DFT results

According to GGA-PBEsol, orthorhombic Hf2ZrO6 in C222 (remark: without LO-TO splitting) has a top optical phonon of 951 cm-1.
At the SevenNet-l3i5 (machine-learned potential) level, monoclinic Zn2Cd3MgO6 in Cm (remark: without LO-TO splitting) shows a top optical phonon of 518 cm-1.
According to r²SCAN, trigonal ordered In0.5Ga0.5N in P3m1 (sheared by +3.6% between the [0001] and [1-100] axes) (remark: without LO-TO splitting) has a top optical phonon of 661 cm-1.
At the GGA-PBEsol level, rhombohedral Ga2S3 in R-3c (at the lattice parameters of In2S3) (remark: without LO-TO splitting) shows a top optical phonon of 249 cm-1. Experimentally, unstrained Ga2S3 (Cc) has a highest zone-centre phonon of 411 cm⁻¹ (powder, infrared spectroscopy).
According to r²SCAN, tetragonal ordered Hf0.75Zr0.25O2 in P-42m ([001] axis strained uniaxially by -2%) (remark: without LO-TO splitting) has a top optical phonon of 727 cm-1.
According to PET-MAD-S 1.6 (machine-learned potential), anatase TiO2 in I41/amd (remark: without LO-TO splitting) has a top optical phonon of 604 cm-1. As measured, it has a highest zone-centre phonon of 639 cm⁻¹ (anatase, powder, Raman).
At the SevenNet-0 (machine-learned potential) level, rhombohedral ZnCsCl3 in R-3m (remark: without LO-TO splitting) shows a top optical phonon of 258 cm-1.
At the r²SCAN level, an ultrathin sheet of As2Se3 (+2.4% in-plane biaxial strain) (remark: doubtful: it relaxed to a cell whose proportions differ from the given one's by over 8%; without LO-TO splitting) shows a top optical phonon of 291 cm-1.
At the MACE-MPA-0 (machine-learned potential) level, rhombohedral BiBa2SbO6 (ε_biax = +1.6% in the (10-10) plane) (remark: without LO-TO splitting) shows a top optical phonon of 647 cm-1.
At the MACE-MPA-0 (machine-learned potential) level, orthorhombic ZnHgCdSe3 in Imm2 (remark: without LO-TO splitting) shows a top optical phonon of 191 cm-1.
At the PW91 level, wurtzite SiGe in P63mc (-0.75% uniaxial strain along [1-100]) (remark: without LO-TO splitting) shows a top optical phonon of 402 cm-1. When Si0.5Ge0.5 (diamond-type random alloy, Fd-3m) is measured, the highest zone-centre phonon is 490 cm⁻¹ (film, 300 K, Raman scattering).
According to MACE-MPA-0 (machine-learned potential), cubic WC ((110) plane strained biaxially by -1.5%, remaining dimensions unchanged) (remark: without LO-TO splitting) has a top optical phonon of 198 cm-1.
According to PET-OMAD-S (machine-learned potential), orthorhombic Ag2AuSb2 in Aea2 (remark: without LO-TO splitting) has a top optical phonon of 174 cm-1.
At the GGA-PBE level, zinc blende BeO (remark: without LO-TO splitting) shows a top optical phonon of 693 cm-1. In experiments on BeO (bromellite, P63mc), the highest zone-centre phonon is 1097 cm⁻¹ (Raman).
At the PBE+D3(BJ) level, trigonal Ga4TeSeS2 in P3m1 (remark: without LO-TO splitting) shows a top optical phonon of 325 cm-1.
According to r²SCAN, tetragonal Al2RhIr in P4/mmm (remark: without LO-TO splitting) has a top optical phonon of 431 cm-1.